{"formula": "fergusonite NbGdO₄", "case": "phosphorus substitutional on oxygen (P_{O}) (3-fold site), site fraction 1/16", "lab value": "undoped NbGdO4 (monoclinic fergusonite, C2/c): band gap 4.93 eV (powder, UV-vis diffuse reflectance)", "xc": "DFT-HSE06", "remark": "doubtful", "theoretical largest gap near E_F [eV]": 1.407}
{"formula": "Rb₂AsP₂", "sg": "Fmmm", "xc": "DFT-PBEsol", "theoretical largest gap near E_F [eV]": 0.532, "theoretical HOMO-LUMO gap [eV]": 0.532}
{"formula": "Fe₃Ti₂Zr", "sg": "P4/mmm", "case": "cobalt substitutional on iron (Co_{Fe}) (next to 6 Fe, 4 Ti and 4 Zr), site fraction 1/12", "xc": "HISS", "remark": "doubtful: the cell isn't fully relaxed", "average DOS within approximately ±0.4 eV of the Fermi level [states/eV per atom]": 0.495, "electron spin polarization in an energy window around E_F [%]": -5.36, "net μ_spin per cell [μ_B]": 12.72, "maximum local spin moment [μ_B]": 3.123}
{"formula": "Cr₈N", "sg": "P4₂/mnm", "case": "neutral nitrogen-on-chromium antisite defect (N_{Cr}) (8-fold site), cell size N_atoms = 36", "xc": "DFT-PBEsol", "remark": "doubtful: the cells may be in different spin or electronic states, so their differences needn't come from the stated change", "average DOS within approximately ±0.4 eV of the Fermi level [states/eV per atom]": 0.920}